Computed values

Formula	Space group	System	Theory	Remark	Result	lab value
Ca2MnCl6 (calcium manganese chloride)	R-3	-	BEEF-vdW	-	lowest zone-center optical phonon frequency (negative if imaginary) 54.19 cm⁻¹	-
intermetallic Pt4Ag3Sn	I4/mmm	+2.4% biaxial strain in (110), no Poisson relaxation	DFT-PBEsol	doubtful: the k-mesh, or the interpolation on it, may be too coarse	mean density of states in a window of roughly ±0.2 eV centred on E_F 0.369 states/eV per atom	-
In3AlP2Sb2	Amm2	-	DFT-r2SCAN	-	lattice parameter a 8.680 Å; b-axis lattice constant 8.670 Å; cell parameter along the c axis 12.19 Å; ρ 4.900 g/cc; mean nearest-neighbor separation 2.557 Å	-
intermetallic Y3Pt2Au3	P-62m	-	DFT-r2SCAN	-	mean density of states in a window of roughly ±0.2 eV centred on E_F 0.616 states/eV per atom	-
CS14	R-3m	at a pressure of 1.5 GPa	r2SCAN+D4	-	m_h* (harmonic average over directions) 2.483 mₑ	-
Ga5Al3Sb8 (gallium aluminum antimonide)	R3m	-	PBEsol+D3	doubtful: it includes the strain energy of another functional's geometry	formation energy from the elements -0.11 eV/atom	-
Mg4La4CdHg3In4	P-43m	-	DFT-HSE06	-	calculated band gap 0.00 eV	-
TiNbRu3Al3	Pmm2	-	OFR2	-	formation energy from the elements -0.40 eV/atom	-
LuZr4TiGe4 (lutetium zirconium titanium germanide)	P4/m	-	DFT-PBEsol	-	B_0 125 GPa	-
intermetallic Re3FeCo4	I4/mmm	-	DFT-PBEsol	-	formation energy from the elements 0.02 eV/atom	-
ScNbO4 (scandium niobium oxide)	P-4m2	-	DFT-PBEsol	-	calculated lowest direct bandgap 2.188 eV	ScNbO4 (monoclinic wolframite-type, P2/c): band gap = 4.8 eV (powder, UV-vis diffuse reflectance)
Cu4As6N12O	I-43m	-	MACE-MPA-0 (machine-learned potential)	-	longitudinal acoustic velocity (polycrystalline average) 5.154 km s⁻¹; polycrystalline shear wave velocity 2.359 km s⁻¹; Debye temperature (elastic) 339.6 K	-
Na3AlF6 (sodium aluminum fluoride)	I4/mmm	at a pressure of 10 GPa	DFT-HSE06	doubtful	m_h* (harmonic average over directions) 4.492 mₑ	-
Pb2P2O7	C2/m	-	DFT-r2SCAN	-	electron band mass 0.66 mₑ	-
Na2PbI4 (sodium lead iodide)	Imma	-	BEEF-vdW	-	formation energy from the elements -1.17 eV/atom	-
HfTi4C5 (hafnium titanium carbide)	R-3m	-3% [11-20] uniaxial strain	PET-OMat-S (machine-learned potential)	-	strain energy 12.12 meV/atom; uniaxial tensile stress (negative in compression) -12.29 GPa	-